Relaxed structures from a DFT study of C on S's site in Sb2S3 (Pnma)

They can include metastable forms and reference structures, such as a clean host or a free molecule. Learned potentials proposed many of the starting structures, and made any amorphous part.

A periodic cell (CS71Sb48), relaxed in r2SCAN+rVV10:
120
Lattice="0 11.4668 -11.2231 0 -11.4668 -11.2231 -11.522 0 -11.2231" pbc="T T T"
Sb -9.606 -1.162 -28.107
S -7.563 1.397 -27.15
S -11.424 1.49 -27.008
S -7.694 -2.277 -26.289
Sb -9.414 2.778 -26.297
S -9.644 -5.181 -25.515
S -9.661 6.256 -25.533
S -5.822 0.555 -24.239
S -9.817 0.953 -24.203
Sb -9.626 -3.164 -23.984
Sb -5.775 -3.187 -24.024
C -10.952 2.263 -23.674
S -7.715 3.453 -23.461
S -7.696 -4.289 -22.771
S -7.73 7.161 -22.775
Sb -9.972 3.984 -22.614
Sb -3.952 1.212 -22.47
Sb -7.748 1.179 -22.39
Sb -9.62 -6.886 -21.704
S -9.588 -1.503 -21.378
S -5.771 -1.436 -21.402
S -1.96 -1.41 -21.373
Sb -5.858 4.687 -21.447
S -9.637 10.023 -21.411
S -9.681 2.283 -20.816
S -9.641 -9.146 -20.686
S -5.86 2.286 -20.721
S -1.977 2.286 -20.689
Sb -7.732 8.895 -20.152
Sb -7.674 -2.561 -20.101
Sb -3.864 -2.535 -20.141
S -7.72 -6.214 -20
S -7.73 5.299 -19.905
S -3.91 5.152 -19.849
Sb -7.614 -8.295 -18.687
S -7.691 -0.516 -18.624
S -3.87 -0.522 -18.594
S -0.009 -0.501 -18.6
S -7.705 10.928 -18.644
Sb -0.152 3.19 -18.516
Sb -7.742 3.317 -18.449
Sb -3.899 2.975 -18.061
S -9.612 -3.432 -17.87
S -5.782 -3.432 -17.8
S -1.933 -3.399 -17.818
S -9.628 8.025 -17.825
S -5.817 8.009 -17.837
S -9.604 -7.241 -17.251
S -5.732 -7.148 -17.269
S -1.976 4.242 -17.1
S -5.818 4.292 -17.078
S -9.634 4.387 -17.11
S -1.959 -7.145 -17.044
Sb -9.584 -1.159 -16.883
Sb -5.764 10.282 -16.879
Sb -1.935 -1.153 -16.81
Sb -5.731 -1.117 -16.831
Sb -7.668 -4.532 -16.097
Sb -3.862 -4.53 -16.069
Sb -7.736 6.933 -16.052
Sb -3.876 6.896 -16.076
Sb -0.03 -4.528 -16.042
S -3.835 -9.99 -15.789
S -7.79 1.419 -15.827
S -3.99 1.474 -15.85
S -7.737 -2.289 -15.09
S -3.853 -2.252 -15.089
S -0.031 -2.252 -15.078
S -3.864 9.184 -15.132
Sb -5.82 2.552 -14.657
Sb -5.731 -8.929 -14.551
Sb -9.645 2.536 -14.544
Sb -1.914 -8.882 -14.406
S -5.788 -5.2 -14.34
S -1.95 -5.19 -14.299
S -5.771 6.26 -14.315
S -1.946 6.276 -14.323
Sb -1.152 2.532 -13.886
S -1.967 -10.963 -12.988
S -9.637 0.526 -12.986
S -5.845 0.511 -13.049
S -1.975 0.401 -12.946
Sb -9.64 -3.171 -12.797
Sb -5.817 -3.191 -12.77
Sb -1.953 -3.188 -12.755
Sb -1.945 8.31 -12.812
S -3.877 -8.024 -12.261
S -3.91 3.408 -12.271
S -0.056 -8.037 -12.243
S -7.719 3.456 -12.185
S -3.89 -4.307 -11.536
S -0.021 -4.286 -11.518
S -3.843 7.187 -11.533
S -0.061 7.237 -11.526
Sb -3.969 1.117 -11.385
Sb -7.776 1.15 -11.264
Sb -0.103 -10.281 -11.24
Sb -0.171 0.913 -10.852
Sb -5.697 4.487 -10.656
Sb -2.088 -6.885 -10.393
S -5.805 -1.486 -10.182
Sb -1.832 4.655 -10.238
S -1.992 -1.549 -10.133
S -5.773 2.316 -9.471
S -1.883 2.258 -9.518
Sb -3.912 -2.622 -8.887
Sb -0.012 -2.591 -8.854
Sb -0.037 8.943 -8.911
S -3.758 5.169 -8.752
S -0.068 -6.231 -8.699
S -0.054 5.301 -8.636
S -3.881 -0.552 -7.408
S -0.02 -0.511 -7.425
Sb -3.812 3.161 -7.08
Sb -0.026 3.328 -7.129
S -1.945 -3.439 -6.646
Sb -1.928 -1.177 -5.662
Sb -0.038 -4.559 -4.835
S -0.031 1.464 -4.541
S -0.034 -2.287 -3.887

A periodic cell (CS71Sb48, charge +2), relaxed in r2SCAN+rVV10:
120
Lattice="0 11.4668 -11.2231 0 -11.4668 -11.2231 -11.522 0 -11.2231" pbc="T T T"
Sb -11.464 2.979 -29.902
S -11.498 -0.525 -29.815
Sb -9.582 -1.182 -28.093
S -7.399 1.405 -27.018
S -11.517 -2.32 -26.303
S -7.656 -2.304 -26.294
Sb -8.831 3.277 -26.176
C -10.418 1.81 -25.636
S -9.593 -5.243 -25.536
S -9.645 6.295 -25.545
S -9.714 0.419 -24.73
S -5.635 0.515 -24.163
Sb -9.588 -3.229 -24.024
Sb -5.733 -3.21 -24.044
Sb -11.256 1.819 -23.481
S -11.433 -8.008 -23.37
S -7.726 3.38 -23.372
S -7.693 7.137 -22.752
S -11.503 -4.299 -22.725
S -7.661 -4.291 -22.744
S -11.497 7.177 -22.726
Sb -11.41 -10.31 -22.47
Sb -3.683 1.082 -22.505
Sb -7.476 1.201 -22.307
Sb -5.668 4.528 -21.754
Sb -9.527 -6.855 -21.582
S -1.906 -1.45 -21.377
S -9.594 -1.39 -21.433
S -5.75 -1.428 -21.41
Sb -9.49 4.51 -21.429
S -9.577 10.009 -21.394
S -5.749 2.218 -20.742
S -1.852 2.291 -20.649
S -9.559 -9.125 -20.546
S -9.521 2.255 -20.488
Sb -11.497 -2.503 -20.186
Sb -7.698 -2.522 -20.187
Sb -3.83 -2.532 -20.115
Sb -11.497 8.92 -20.118
Sb -7.647 8.916 -20.136
S -7.604 -6.228 -19.884
S -3.87 5.142 -19.95
S -7.638 5.203 -19.889
S -11.489 -6.284 -19.832
S -11.459 5.211 -19.752
Sb -7.451 -8.339 -18.593
S -11.496 -0.524 -18.594
S -7.662 -0.524 -18.607
S -3.836 -0.534 -18.585
S -7.663 10.933 -18.6
Sb -7.671 3.103 -18.381
Sb -3.916 3.161 -18.369
Sb -11.42 3.107 -18.34
S -9.576 -3.467 -17.846
S -5.756 -3.476 -17.82
S -1.909 -3.467 -17.847
S -9.589 8.023 -17.828
S -5.748 7.998 -17.838
S -9.562 -7.338 -17.211
S -5.571 -7.204 -17.204
S -1.974 4.173 -17.155
S -9.537 4.22 -17.096
S -5.76 4.317 -17.118
S -1.82 -7.225 -17.025
Sb -9.599 -1.204 -16.861
Sb -5.78 -1.205 -16.859
Sb -5.723 10.261 -16.863
Sb -1.93 -1.235 -16.82
Sb -11.52 -4.568 -16.082
Sb -7.682 -4.555 -16.11
Sb -0.001 -4.576 -16.066
Sb -7.662 6.901 -16.055
Sb -3.833 6.904 -16.082
Sb -3.848 -4.591 -16.041
S -3.668 -10.082 -15.757
S -7.642 1.424 -15.753
S -3.877 1.425 -15.759
S -11.421 1.399 -15.73
S -0.017 1.429 -15.744
S -11.52 -2.296 -15.123
S -7.667 -2.32 -15.087
S -3.826 -2.316 -15.064
S -3.822 9.162 -15.077
Sb -1.981 2.755 -14.886
Sb -1.786 -8.873 -14.565
Sb -5.544 -8.963 -14.542
Sb -5.762 2.546 -14.466
Sb -9.529 2.554 -14.511
S -5.754 -5.249 -14.319
S -1.899 -5.241 -14.299
S -5.743 6.229 -14.311
S -1.896 6.253 -14.325
S -1.796 -10.94 -12.982
S -9.494 0.54 -12.952
S -5.69 0.524 -12.967
S -1.763 0.653 -13.021
Sb -5.76 -3.231 -12.798
Sb -1.909 -3.218 -12.796
Sb -1.896 8.263 -12.782
Sb -9.595 -3.171 -12.737
S -3.771 3.496 -12.153
S -3.737 -8.042 -12.15
S -7.603 3.45 -12.115
S -3.837 -4.315 -11.517
S -3.807 7.173 -11.522
Sb -7.468 1.1 -11.273
Sb -3.474 1.251 -11.124
Sb -5.672 4.537 -10.566
Sb -1.845 -6.927 -10.47
Sb -1.836 4.643 -10.289
S -5.759 -1.446 -10.187
S -1.913 -1.415 -10.183
S -1.678 2.288 -9.572
S -5.638 2.337 -9.41
Sb -3.812 -2.53 -8.918
S -3.645 5.212 -8.681
S -3.836 -0.517 -7.393
Sb -3.667 3.151 -7.146
S -1.925 -3.46 -6.642
Sb -1.894 -1.209 -5.64

A periodic cell (CS71Sb48, charge -1, atomic moments summing to 0.6 μB), relaxed in r2SCAN+rVV10:
120
Lattice="0 11.4668 -11.2231 0 -11.4668 -11.2231 -11.522 0 -11.2231" pbc="T T T"
Sb -9.602 -1.18 -28.095
S -7.767 1.466 -26.952
S -7.697 -2.294 -26.33
Sb -9.668 2.513 -25.738
S -9.604 -5.209 -25.555
S -9.595 6.259 -25.552
S -9.679 0.545 -24.17
S -5.772 0.494 -24.236
Sb -9.609 -3.191 -24.026
Sb -5.771 -3.172 -24.026
S -7.691 3.397 -23.516
S -7.689 -4.287 -22.768
S -7.657 7.195 -22.774
Sb -3.844 1.165 -22.537
Sb -7.671 1.196 -22.411
Sb -9.833 4.429 -21.998
Sb -9.594 -6.939 -21.745
Sb -5.831 4.629 -21.595
S -9.594 -1.458 -21.385
S -1.919 -1.461 -21.402
S -5.77 -1.443 -21.396
S -9.602 10.004 -21.401
S -9.601 -9.183 -20.733
S -9.49 2.341 -20.661
S -5.756 2.304 -20.734
S -1.928 2.278 -20.737
Sb -7.682 -2.552 -20.135
Sb -3.843 -2.54 -20.137
Sb -7.675 8.924 -20.139
S -7.698 -6.256 -19.94
S -3.94 -6.15 -19.899
S -3.828 5.207 -19.937
S -7.58 5.309 -19.902
S -7.677 -0.526 -18.609
S -3.842 -0.518 -18.612
S 0 -0.537 -18.631
S -7.678 10.948 -18.613
Sb -0.003 3.207 -18.468
Sb -7.666 3.279 -18.488
Sb -7.694 -8.251 -18.378
Sb -3.826 3.213 -18.37
S -1.922 -3.451 -17.86
S -9.604 8.018 -17.858
S -9.609 -3.429 -17.844
S -5.757 -3.432 -17.833
S -5.766 8.036 -17.828
S -9.636 -7.168 -17.152
S -1.917 -7.147 -17.201
S -9.609 4.321 -17.202
S -5.835 -7.184 -17.078
S -5.689 4.285 -17.079
S -1.89 4.299 -17.144
Sb -9.604 -1.158 -16.859
Sb -5.764 -1.166 -16.855
Sb -1.916 -1.185 -16.869
Sb -5.756 10.302 -16.853
Sb -7.662 -4.56 -16.08
Sb -3.84 -4.562 -16.094
Sb -0.006 -4.571 -16.084
Sb -7.687 6.906 -16.094
Sb -3.864 6.908 -16.076
S -3.851 -10.018 -15.787
S -7.669 1.446 -15.785
S -0.005 1.38 -15.827
S -3.76 1.463 -15.73
S -7.678 -2.286 -15.095
S -3.826 -2.295 -15.108
S -0.001 -2.299 -15.108
S -3.846 9.183 -15.091
Sb -1.927 -8.947 -14.553
Sb -9.603 2.513 -14.551
Sb -5.761 -8.915 -14.477
Sb -1.864 2.514 -14.507
Sb -5.761 2.553 -14.482
S -5.756 -5.2 -14.331
S -1.925 -5.212 -14.331
S -5.769 6.269 -14.328
S -1.93 6.26 -14.327
S -1.901 -10.973 -13.027
S -9.624 0.491 -13.025
S -5.756 0.499 -13.01
S -1.849 0.54 -12.948
Sb -9.591 -3.19 -12.814
Sb -5.754 -3.173 -12.808
Sb -1.919 -3.191 -12.804
Sb -1.937 8.279 -12.812
S -3.822 -8.056 -12.308
S -7.704 3.414 -12.298
S -3.831 3.399 -12.29
S 0 -8.041 -12.238
C -0.006 3.328 -11.642
S -0.001 7.17 -11.562
S -3.836 -4.285 -11.546
S -0.003 -4.294 -11.545
S -3.865 7.195 -11.548
Sb -0.006 -10.313 -11.257
Sb -7.688 1.163 -11.309
Sb -3.856 1.196 -11.189
Sb -0.003 1.2 -11.232
Sb -1.7 4.428 -10.773
Sb -1.936 -6.936 -10.51
Sb -5.696 4.629 -10.361
S -1.933 -1.456 -10.163
S -5.753 -1.44 -10.174
S -5.769 2.301 -9.509
S -2.037 2.341 -9.435
Sb -3.838 -2.55 -8.909
Sb -0.002 -2.544 -8.891
Sb 0.001 8.899 -8.908
S -0.007 -6.253 -8.759
S -0.001 5.225 -8.827
S -3.845 -0.522 -7.384
S -0.002 -0.516 -7.389
Sb -3.857 3.283 -7.272
Sb -0.002 3.252 -7.283
S -1.918 -3.43 -6.616
Sb -1.92 -1.16 -5.63
Sb -0.003 -4.547 -4.865
S -0.003 1.423 -4.61
S -0.001 -2.287 -3.867

A periodic cell (CS71Sb48, charge +1, atomic moments summing to 0.6 μB), relaxed in r2SCAN+rVV10:
120
Lattice="0 11.4668 -11.2231 0 -11.4668 -11.2231 -11.522 0 -11.2231" pbc="T T T"
Sb -11.491 3.154 -29.715
Sb -9.578 -1.204 -28.078
Sb -11.518 -4.576 -27.242
S -11.464 1.407 -27.12
S -7.694 1.486 -27.001
S -11.499 -2.305 -26.283
S -7.686 -2.285 -26.314
Sb -9.618 2.612 -25.903
S -9.571 -5.218 -25.515
S -9.629 6.257 -25.55
S -9.516 0.503 -24.372
S -5.753 0.606 -24.261
Sb -9.563 -3.199 -24.013
Sb -5.737 -3.186 -24.006
S -7.631 3.541 -23.469
Sb -11.481 0.517 -22.78
S -11.473 -4.287 -22.725
S -7.639 -4.289 -22.741
S -7.724 7.201 -22.75
Sb -7.612 1.219 -22.579
Sb -3.852 1.182 -22.501
C -11.157 2.565 -22.162
Sb -9.486 -6.904 -21.669
Sb -5.581 4.581 -21.713
Sb -9.238 4.841 -21.696
S -5.736 -1.419 -21.396
S -1.926 -1.432 -21.405
S -9.637 10.03 -21.394
S -9.504 -1.464 -21.331
S -9.82 2.443 -21.055
S -9.567 -9.202 -20.767
S -5.74 2.314 -20.733
S -1.882 2.31 -20.709
Sb -11.488 -2.574 -20.098
Sb -7.615 -2.584 -20.123
Sb -3.827 -2.527 -20.144
Sb -7.694 8.953 -20.124
S -3.803 -6.223 -20.006
S -11.427 -6.251 -19.946
S -7.625 -6.275 -19.949
S -11.438 5.165 -19.938
S -7.598 5.212 -19.905
S -3.757 5.218 -19.935
S -7.616 -0.557 -18.569
S -0.026 -0.551 -18.603
S -11.486 -0.522 -18.621
S -3.83 -0.527 -18.575
S -7.694 10.969 -18.612
Sb -3.831 3.166 -18.49
Sb -7.64 -8.25 -18.376
Sb -11.461 3.159 -18.323
Sb -7.695 3.123 -18.19
S -5.714 -3.457 -17.752
S -1.929 -3.474 -17.792
S -9.58 -3.439 -17.844
S -9.601 8.01 -17.845
S -5.787 8.036 -17.837
S -1.885 -7.215 -17.214
S -1.879 4.245 -17.19
S -5.765 4.298 -17.196
S -9.605 -7.205 -17.126
S -5.835 -7.157 -17.081
S -9.583 4.366 -17.096
Sb -9.582 -1.175 -16.855
Sb -1.903 -1.191 -16.858
Sb -5.734 10.306 -16.873
Sb -5.757 -1.179 -16.801
Sb -7.645 -4.571 -16.07
Sb -3.822 -4.574 -16.059
Sb -11.513 -4.549 -16.097
Sb -7.678 6.921 -16.079
Sb -3.845 6.914 -16.087
S -3.861 -10.035 -15.808
S -7.672 1.545 -15.804
S -3.735 1.538 -15.738
S -7.677 -2.296 -15.064
S -3.837 9.186 -15.136
S -3.827 -2.342 -15.002
Sb -5.716 -8.785 -14.677
Sb -1.806 2.622 -14.678
Sb -1.92 -8.93 -14.571
Sb -9.587 2.579 -14.488
S -1.933 6.265 -14.352
S -5.775 -5.238 -14.302
S -1.879 -5.244 -14.282
Sb -5.675 2.623 -14.337
S -5.74 6.263 -14.33
S -9.63 0.5 -13.055
S -1.862 0.573 -13.114
S -1.937 -10.936 -13.026
S -5.757 0.486 -13.038
Sb -9.636 -3.19 -12.818
Sb -5.731 -3.196 -12.84
Sb -1.883 -3.206 -12.784
Sb -1.934 8.267 -12.804
S 0 -8.026 -12.257
S -7.679 3.382 -12.339
S -3.834 3.366 -12.294
S -3.792 -7.982 -12.213
S -3.832 -4.294 -11.539
S -3.845 7.17 -11.527
S -0.035 7.173 -11.546
Sb -0.018 -10.289 -11.265
Sb -7.735 1.135 -11.323
Sb -3.925 1.165 -11.181
Sb -1.23 4.099 -10.558
Sb -1.792 -6.906 -10.518
Sb -5.536 4.605 -10.479
S -5.766 -1.447 -10.184
S -1.942 -1.52 -10.138
S -5.726 2.277 -9.567
S -2.025 2.168 -9.218
Sb -3.868 -2.588 -8.906
Sb -0.016 8.911 -8.926
S -3.853 -0.535 -7.407
Sb -3.759 3.196 -7.412
S -1.911 -3.433 -6.658
Sb -1.902 -1.17 -5.668
S -0.01 1.458 -4.592
S -0.009 -2.286 -3.89

A periodic cell (CS71Sb48, charge +4), relaxed in r2SCAN+rVV10:
120
Lattice="0 11.4668 -11.2231 0 -11.4668 -11.2231 -11.522 0 -11.2231" pbc="T T T"
S -11.513 -0.529 -29.89
Sb -9.6 -1.17 -28.12
Sb -11.515 -4.505 -27.371
S -7.78 1.446 -26.919
S -11.519 -2.283 -26.321
S -7.662 -2.269 -26.34
Sb -9.714 2.795 -26.216
S -9.581 -5.212 -25.567
S -9.57 6.255 -25.557
S -5.759 0.499 -24.248
S -10.004 0.787 -24.244
Sb -9.612 -3.208 -24.027
Sb -5.774 -3.212 -23.979
C -11.512 0.681 -23.537
S -7.726 3.389 -23.49
S -11.515 7.167 -22.794
S -7.702 -4.288 -22.738
S -7.684 7.153 -22.744
Sb -3.841 1.087 -22.579
Sb -7.636 1.207 -22.346
Sb -5.823 4.525 -21.836
Sb -9.609 -6.895 -21.739
S -1.902 -1.447 -21.458
Sb -9.617 4.607 -21.525
S -9.611 10.021 -21.456
S -9.715 -1.544 -21.39
S -5.754 -1.462 -21.382
Sb -11.512 0.448 -21.276
S -5.84 2.249 -20.786
S -9.621 -9.154 -20.695
S -9.586 2.264 -20.699
S -1.925 2.31 -20.705
Sb -11.517 8.921 -20.186
Sb -3.814 -2.53 -20.146
Sb -7.701 8.935 -20.143
S -7.629 -6.299 -19.999
S -3.783 -6.273 -19.962
Sb -11.519 -2.749 -19.967
Sb -7.59 -2.536 -19.963
S -7.765 5.185 -19.966
S -3.915 5.166 -20.003
Sb -0.007 3.068 -18.727
S -7.716 -0.465 -18.595
S -3.798 -0.493 -18.637
S -7.705 10.966 -18.631
Sb -7.607 -8.293 -18.493
Sb -3.937 3.173 -18.502
Sb -7.712 3.12 -18.28
S -5.792 -3.367 -17.958
S -1.906 -3.45 -17.857
S -9.608 8.02 -17.854
S -5.736 8.082 -17.927
S -9.577 -3.446 -17.818
S -9.567 -7.229 -17.258
S -1.983 4.235 -17.261
S -5.734 -7.148 -17.193
S -5.804 4.328 -17.2
S -1.923 -7.162 -17.105
S -9.611 4.308 -17.1
Sb -1.906 -1.173 -16.902
Sb -5.724 -1.145 -16.88
Sb -5.785 10.312 -16.868
Sb -9.566 -1.203 -16.759
S -0.012 1.461 -16.09
Sb -7.654 -4.574 -16.039
Sb -3.797 -4.562 -16.026
Sb -7.712 6.908 -16.029
Sb -3.874 6.889 -16.045
S -3.868 -9.957 -15.794
S -7.663 1.511 -15.791
S -3.758 1.442 -15.688
S -11.516 -2.319 -15.063
S -7.631 -2.289 -15.104
S -3.862 -2.269 -15.133
S -3.887 9.171 -15.097
Sb -1.829 2.806 -15.002
Sb -1.937 -8.88 -14.548
Sb -9.605 2.592 -14.545
Sb -5.819 -8.881 -14.436
Sb -5.717 2.587 -14.44
S -5.744 -5.227 -14.302
S -1.943 -5.21 -14.346
S -5.78 6.239 -14.297
S -1.947 6.255 -14.334
S -1.923 -10.946 -13.054
S -9.612 0.522 -13.055
S -5.771 0.513 -13.012
S -1.506 0.82 -12.994
Sb -9.585 -3.177 -12.769
Sb -5.743 -3.212 -12.755
Sb -1.912 -3.209 -12.794
Sb -1.926 8.29 -12.772
S -3.869 -8.051 -12.252
S -0.006 -8.019 -12.238
S -7.673 3.424 -12.247
S -3.803 3.408 -12.249
S -0.002 -4.358 -11.597
S -3.823 -4.3 -11.514
S -3.825 7.15 -11.524
Sb -7.697 1.093 -11.364
Sb -0.012 -10.303 -11.283
Sb -3.887 1.232 -11.093
Sb -5.741 4.536 -10.6
Sb -1.952 -6.893 -10.514
Sb -1.957 4.616 -10.327
S -1.83 -1.569 -10.161
S -5.763 -1.458 -10.159
S -5.702 2.259 -9.552
S -1.938 2.292 -9.475
S -0.014 -6.228 -8.756
Sb -3.916 -2.538 -8.762
S -0.003 5.213 -8.607
S -3.806 -0.479 -7.366
S -0.004 -0.659 -7.283
Sb -3.828 3.123 -7.072
Sb -0.007 3.159 -7.045
S -1.944 -3.452 -6.59
Sb -1.954 -1.206 -5.537
Sb -0.004 -4.577 -4.822
S -0.006 1.468 -4.576

A periodic cell (CS71Sb48, charge +3, atomic moments summing to 0.5 μB), relaxed in r2SCAN+rVV10:
120
Lattice="0 11.4668 -11.2231 0 -11.4668 -11.2231 -11.522 0 -11.2231" pbc="T T T"
S -11.517 -0.526 -29.867
Sb -11.519 3.117 -29.78
Sb -9.594 -1.182 -28.113
Sb -11.519 -4.527 -27.345
S -7.772 1.459 -26.936
S -11.515 -2.29 -26.326
S -7.669 -2.28 -26.329
Sb -9.709 2.66 -26.013
S -9.591 -5.216 -25.571
S -9.584 6.252 -25.563
S -5.755 0.511 -24.281
S -10.005 0.62 -24.338
Sb -9.599 -3.215 -24.033
Sb -5.765 -3.226 -24.016
S -7.719 3.419 -23.551
S -11.518 -8.024 -23.482
S -11.516 -4.328 -22.794
S -7.676 -4.318 -22.764
S -7.693 7.158 -22.758
Sb -3.822 1.116 -22.549
Sb -7.633 1.2 -22.483
Sb -5.783 4.518 -21.854
Sb -9.617 -6.902 -21.742
Sb -9.604 4.658 -21.564
S -9.624 -1.544 -21.39
S -5.765 -1.444 -21.415
S -1.911 -1.427 -21.441
S -9.603 10.035 -21.438
S -9.585 -9.179 -20.75
S -5.852 2.24 -20.834
S -9.592 2.294 -20.762
S -1.938 2.289 -20.753
Sb -3.827 -2.512 -20.155
Sb -11.517 8.938 -20.172
Sb -11.516 -2.685 -20.055
Sb -7.63 -2.552 -20.077
Sb -7.685 8.95 -20.148
S -7.623 -6.312 -20.028
S -7.765 5.169 -19.985
S -3.897 5.155 -20.027
S -7.687 -0.516 -18.606
S -3.823 -0.502 -18.624
S -7.687 10.965 -18.626
Sb -7.64 -8.293 -18.503
S -11.514 -0.629 -18.541
Sb -3.876 3.174 -18.5
Sb -7.694 3.103 -18.284
Sb -11.519 3.163 -18.278
S -1.912 -3.453 -17.859
S -5.753 -3.418 -17.872
S -9.601 8.017 -17.865
S -5.755 8.054 -17.883
S -9.577 -3.462 -17.832
S -9.574 -7.223 -17.247
S -5.73 -7.143 -17.23
S -1.947 4.247 -17.247
S -5.789 4.319 -17.227
S -1.917 -7.157 -17.125
S -9.601 4.309 -17.125
Sb -5.739 -1.168 -16.872
Sb -1.904 -1.186 -16.884
Sb -5.762 10.3 -16.872
Sb -9.573 -1.21 -16.805
Sb -11.519 -4.588 -16.069
Sb -7.659 -4.576 -16.079
Sb -3.814 -4.553 -16.064
S -0.001 1.475 -16.086
Sb -7.699 6.917 -16.062
Sb -3.853 6.897 -16.081
S -3.856 -9.95 -15.817
S -7.66 1.512 -15.816
S -3.751 1.458 -15.717
S -11.515 -2.323 -15.089
S -7.648 -2.31 -15.102
S -3.838 -2.286 -15.1
S -3.864 9.165 -15.106
Sb -1.816 2.662 -14.793
Sb -1.929 -8.882 -14.545
Sb -9.6 2.581 -14.545
Sb -5.714 2.597 -14.465
Sb -5.817 -8.863 -14.45
S -5.745 -5.239 -14.325
S -1.916 -5.217 -14.347
S -5.769 6.232 -14.328
S -1.935 6.257 -14.341
S -1.92 -10.938 -13.059
S -9.606 0.526 -13.06
S -5.769 0.511 -13.056
S -1.524 0.621 -13.116
Sb -9.589 -3.186 -12.804
Sb -5.748 -3.226 -12.795
Sb -1.913 -3.211 -12.818
Sb -1.928 8.288 -12.804
S -3.873 -8.046 -12.279
C -0.004 0.875 -12.33
S -7.655 3.416 -12.279
S -3.794 3.419 -12.318
S -0.001 7.191 -11.562
S -3.831 -4.313 -11.541
S -3.818 7.159 -11.534
Sb -0.006 -10.294 -11.276
Sb -7.709 1.111 -11.324
Sb -3.899 1.195 -11.261
Sb -5.748 4.516 -10.631
Sb -1.909 -6.896 -10.509
Sb -1.934 4.632 -10.366
S -1.883 -1.539 -10.168
S -5.748 -1.443 -10.187
Sb -0.001 0.695 -10.167
S -5.674 2.235 -9.61
S -1.933 2.28 -9.532
Sb -3.88 -2.55 -8.854
S 0 -6.247 -8.769
S -3.755 5.157 -8.773
S -0.001 5.219 -8.639
S -3.817 -0.511 -7.384
Sb -3.825 3.103 -7.054
S -1.933 -3.459 -6.608
Sb -1.934 -1.206 -5.582
S -0.004 1.48 -4.596

A periodic cell (CS71Sb48, charge +6), relaxed in r2SCAN+rVV10:
120
Lattice="0 11.4668 -11.2231 0 -11.4668 -11.2231 -11.522 0 -11.2231" pbc="T T T"
S -11.518 -0.534 -29.888
Sb -9.626 -1.191 -28.115
S -7.796 1.497 -26.914
Sb -9.681 2.999 -26.381
S -11.517 -2.375 -26.298
S -7.682 -2.263 -26.319
S -9.56 -5.271 -25.569
S -9.976 0.214 -24.416
S -5.761 0.509 -24.221
Sb -9.592 -3.285 -24.053
Sb -5.749 -3.2 -23.926
S -7.805 3.332 -23.443
S -11.518 7.123 -22.786
S -7.639 -4.336 -22.744
S -7.707 7.135 -22.731
Sb -3.816 1.07 -22.606
Sb -7.528 1.191 -22.28
Sb -9.574 -6.881 -21.762
Sb -5.905 4.537 -21.786
S -1.899 -1.453 -21.46
S -9.617 10.008 -21.459
S -9.624 -1.553 -21.429
S -5.736 -1.457 -21.401
Sb -9.685 4.5 -21.424
Sb -11.512 0.54 -21.132
S -5.821 2.217 -20.767
S -9.629 -9.133 -20.669
S -1.913 2.333 -20.67
S -9.578 2.176 -20.485
Sb -3.806 -2.546 -20.16
Sb -11.519 8.91 -20.181
Sb -7.707 8.913 -20.156
Sb -11.52 -2.702 -20.094
S -7.565 -6.308 -20.011
Sb -7.633 -2.533 -20.018
S -3.978 5.159 -20.013
S -7.796 5.114 -19.945
Sb -0.01 3.029 -18.9
S -7.627 -0.46 -18.608
S -3.752 -0.497 -18.642
S -7.761 10.965 -18.646
Sb -7.557 -8.27 -18.459
Sb -3.981 3.199 -18.461
Sb -7.691 3.035 -18.127
S -5.743 -3.363 -17.901
S -9.61 -3.346 -17.893
S -5.781 8.096 -17.895
S -1.894 -3.468 -17.842
S -9.623 7.999 -17.846
S -9.494 -7.127 -17.296
S -2.044 4.338 -17.295
S -5.724 -7.113 -17.144
S -5.812 4.356 -17.142
S -1.951 -7.184 -17.043
S -9.583 4.285 -17.043
Sb -1.891 -1.191 -16.886
Sb -5.649 -1.11 -16.91
Sb -5.868 10.35 -16.908
Sb -9.443 -1.166 -16.758
Sb -0.002 -4.573 -16.143
Sb -7.656 -4.507 -16.078
Sb -3.829 -4.535 -16.054
S -0.003 1.569 -16.07
Sb -7.686 6.931 -16.054
Sb -3.864 6.956 -16.077
S -3.899 -9.941 -15.733
S -7.638 1.527 -15.729
S -3.737 1.498 -15.683
S -7.681 -2.181 -15.153
Sb -1.85 2.997 -15.156
S -3.837 9.282 -15.154
S -3.836 -2.26 -15.1
S -11.516 -2.231 -15.088
Sb -1.95 -8.824 -14.503
Sb -9.595 2.648 -14.502
Sb -5.867 -8.838 -14.391
S -9.581 -5.159 -14.381
Sb -5.661 2.628 -14.373
S -1.936 6.311 -14.38
S -1.96 -5.269 -14.347
S -5.816 -5.162 -14.341
S -5.7 6.304 -14.338
S -1.556 0.249 -13.182
S -1.908 -10.952 -13.069
C -0.005 0.247 -13.148
S -9.628 0.519 -13.066
S -5.777 0.504 -12.994
Sb -1.929 -3.277 -12.831
Sb -9.615 -3.179 -12.748
Sb -5.771 -3.2 -12.705
Sb -1.901 8.29 -12.743
S -3.86 -8.057 -12.232
S -0.006 -8.009 -12.225
S -3.737 3.33 -12.221
S -7.675 3.409 -12.224
S -0.001 -4.352 -11.545
S -3.875 -4.336 -11.527
S -3.807 7.137 -11.504
Sb -7.719 1.067 -11.381
Sb -0.013 -10.322 -11.319
Sb -4.002 1.194 -11.045
Sb -5.663 4.535 -10.563
Sb -1.981 -6.885 -10.543
S -1.903 -1.564 -10.208
S -5.781 -1.46 -10.179
Sb -1.858 4.51 -10.203
S -5.715 2.22 -9.536
S -1.954 2.182 -9.275
S -0.01 -6.222 -8.777
Sb -3.883 -2.542 -8.807
S -3.746 5.119 -8.716
S -0.008 5.185 -8.496
S -0.001 -0.415 -7.62
S -3.892 -0.468 -7.388
Sb -3.841 3.056 -6.937
Sb -0.006 3.083 -6.902
S -1.907 -3.349 -6.669
Sb -2.083 -1.165 -5.544
Sb 0 -4.472 -4.853
S -0.006 1.511 -4.527
